At the HSE06@PBE level, Zn2SiO4 (space group I4/mmm) shows a calculated smallest direct gap of 3.768 eV. Experiment gives Zn2SiO4 (willemite, R-3) a band gap of 5.4 eV.
According to PW91, gamma-indium monoselenide (space group R3m) (+3% uniaxial strain along [0001], other dimensions held) has a calculated smallest direct gap of 0.428 eV. In experiments on unstrained InSe (rhombohedral, R3m), the smallest direct gap is 1.35 eV.
According to GW (G₀W₀@PBE), Cu2GaInO4 (space group P-3m1) has a calculated smallest direct gap of 2.274 eV.
According to HSE06, B4N3P (space group P-6m2) has a calculated smallest direct gap of 0.439 eV.
At the PBE+U level, Ta3NbO10 (space group P4mm) shows a calculated smallest direct gap of 1.187 eV.
At the HSE06@PBE level, beta-TaNO (+3% uniaxial strain along [100], other dimensions held) shows a calculated smallest direct gap of 3.577 eV. In experiments on unstrained TaNO (P21/c), the smallest direct gap is 2.67 eV (powder, optical).
According to mBJ, BaPbTi2O6 (space group P4/mmm) has a calculated smallest direct gap of 2.577 eV.
According to PBE, delafossite CuTaN2 (space group R-3m) (-3% uniaxial strain along [1-100]) has a calculated smallest direct gap of 0.707 eV.